{"formula": "trifluorosulfonium tetrafluoroborate (100) surface", "sg": "#198", "xc": "r²SCAN+rVV10", "VBM depth below vacuum [eV]": 9.25}
{"formula": "LuGaO3 (lutetium gallium oxide)", "sg": "#194", "case": "(10-10) facet", "xc": "r²SCAN", "VBM depth below vacuum [eV]": 5.88}
{"formula": "2H-molybdenum disulfide (0001) surface", "sg": "#194", "xc": "r²SCAN+rVV10", "VBM depth below vacuum [eV]": 5.70, "lab value": "MoS2 (2H monolayer, P63/mmc): ionisation energy = 6.02 eV (monolayer, UPS)"}
{"formula": "Li2CuSb (lithium copper antimonide)", "sg": "#129", "case": "(101) facet", "xc": "r²SCAN", "VBM depth below vacuum [eV]": 2.48}
{"formula": "Na2VTe2 (sodium vanadium telluride)", "sg": "#166", "case": "(0001) facet", "xc": "r²SCAN+rVV10", "VBM depth below vacuum [eV]": 1.92}
{"formula": "LiLu2Mg2AsS4 (31-2) surface", "sg": "#12", "xc": "r²SCAN", "VBM depth below vacuum [eV]": 4.74}
{"formula": "tapiolite-(Mn) (manganese tantalate)", "case": "(110) facet", "xc": "r²SCAN+U", "VBM depth below vacuum [eV]": 6.52}
{"formula": "Ca2Lu2TaN5 (calcium lutetium tantalum nitride)", "sg": "#5", "case": "(10-3) facet", "xc": "r²SCAN", "VBM depth below vacuum [eV]": 3.57}
{"formula": "CdSc2O4 (cadmium scandium oxide)", "sg": "#62", "case": "(001) facet", "xc": "r²SCAN", "VBM depth below vacuum [eV]": 6.35}
{"formula": "Ge2Te3", "sg": "C2", "case": "(001) surface", "xc": "r²SCAN+rVV10", "VBM depth below vacuum [eV]": 5.31}
{"formula": "AlWO4 (aluminum tungsten oxide)", "sg": "#65", "case": "(010) facet", "xc": "r²SCAN+U", "VBM depth below vacuum [eV]": 6.26}
{"formula": "CuAlAs4 (copper aluminum arsenide)", "sg": "#76", "case": "(210) facet", "xc": "r²SCAN", "VBM depth below vacuum [eV]": 5.15}
{"formula": "K2Hf3O6(O2)", "sg": "#63", "case": "(010) facet", "xc": "r²SCAN", "VBM depth below vacuum [eV]": 3.47}
{"formula": "ZnSb2 (zinc antimonide)", "sg": "#61", "case": "(100) facet", "xc": "r²SCAN", "VBM depth below vacuum [eV]": 4.49}
{"formula": "strontium indate (130) surface", "sg": "#63", "xc": "r²SCAN", "VBM depth below vacuum [eV]": 4.99}
{"formula": "AgScSe2 (silver scandium selenide)", "sg": "#227", "case": "(100) facet", "xc": "r²SCAN", "VBM depth below vacuum [eV]": 5.34}
{"formula": "ordered HgSe0.75S0.25 (110) surface", "sg": "#31", "xc": "r²SCAN+rVV10", "VBM depth below vacuum [eV]": 5.49}
{"formula": "calcite-type aluminum orthoborate (10-14) surface", "sg": "#167", "xc": "r²SCAN", "VBM depth below vacuum [eV]": 7.83}
{"formula": "lead metatantalate (101) surface", "sg": "#62", "xc": "GGA-PBEsol", "VBM depth below vacuum [eV]": 5.59}
{"formula": "LaGa3O6 (lanthanum gallium oxide)", "sg": "#15", "case": "(110) facet", "xc": "r²SCAN", "VBM depth below vacuum [eV]": 7.28}
{"formula": "CuBe2BS4 (010) surface", "sg": "#31", "xc": "r²SCAN+rVV10", "VBM depth below vacuum [eV]": 5.92}
{"formula": "LiFe2GaRh2O8 (100) surface", "sg": "#96", "xc": "r²SCAN+U", "VBM depth below vacuum [eV]": 5.06}
{"formula": "K2NiO3 (potassium nickel oxide)", "sg": "#63", "case": "(221) facet, spin-unpolarized", "xc": "r²SCAN+U", "VBM depth below vacuum [eV]": 2.73}
{"formula": "sodium yttrium oxide (10-14) surface", "sg": "#166", "xc": "r²SCAN", "VBM depth below vacuum [eV]": 4.62}